Calculated properties

Compound, Symmetry, Case, Functional, Calculated energy gap [eV], experiment
Ga4NP2As, Cm, "(010) surface, 5.6 Å film", HSE06, 1.36, -
Rb4OBr2, No. 139, -, HSE06, 1.73, -
SrLaNiO4, No. 107, "(100) slab, t_film = 7.6 Å", HSE12, 0.00, -
Zn3Ga5, R-3m, -, HSE06, 0.00, -
Fe2CoNi, R3m, "(11-20) surface, 7.4 Å film", HISS, 0.00, -
Nb6Ni7 mu phase, -, "(10-11) slab, t_film = 4.1 Å", HISS, 0.00, -
Zr3CoBi, No. 11, "(010) slab, t_film = 7.9 Å", HSE06, 0.00, -
Ir4RhAl5, No. 123, "(110) slab, t_film = 4.2 Å", HSE06, 0.00, -
Sr6SeTe5, No. 12, -, GW (G0W0@PBEsol), 2.71, -
Ni3GeSi, P-6m2, "(11-20) surface, 7.6 Å film", HSE06, 0.00, -
Li5RuO4, No. 12, -, PBEsol, 0.27, -
PtAu3, No. 139, "(100) slab, t_film = 4.1 Å", r2SCAN, 0.00, -
V3Al, No. 123, -, HSE06, 0.00, "V3Al (phase not stated): band gap 0 eV (a metal, no gap)"
Ca2Mg4Zn, -, "film, in (0001) orientation,, around 15 Å in thickness, indices relative to the ordered structure's axes, outermost Mg exchanged for Cd", HSE06, 0.00, -
NbWMo4, No. 35, "(010) slab, t_film = 4.5 Å", HSE06, 0.00, -
Sr5Sn2, -, "film, in (001) orientation,, about 8 Å thick, with indium in place of the outermost tin", HSE06, 0.00, -
GeSi2, I41/amd, -, PBEsol, 0.36, -
IrPtSi, No. 216, "(110) slab, t_film = 9.9 Å", HISS+SOC, 0.00, -
ordered Mg0.5Zn0.125Cd0.375S, No. 1, -, HSE06, 3.29, -
Ta2CN, No. 156, "(11-20) slab, t_film = 6.5 Å", LDA, 0.00, -
Ti2NbIn, No. 225, -, LDA, 0.00, -
ordered Nb2CSi0.5Ge0.5, No. 187, "(11-20) slab, t_film = 8.0 Å", r2SCAN, 0.00, -
TiW3, No. 71, -, HSEsol, 0.00, -
δ-uranium trioxide, -, -, HSE06, 3.25, band gap 2.17 eV (experimental value quoted from Idriss)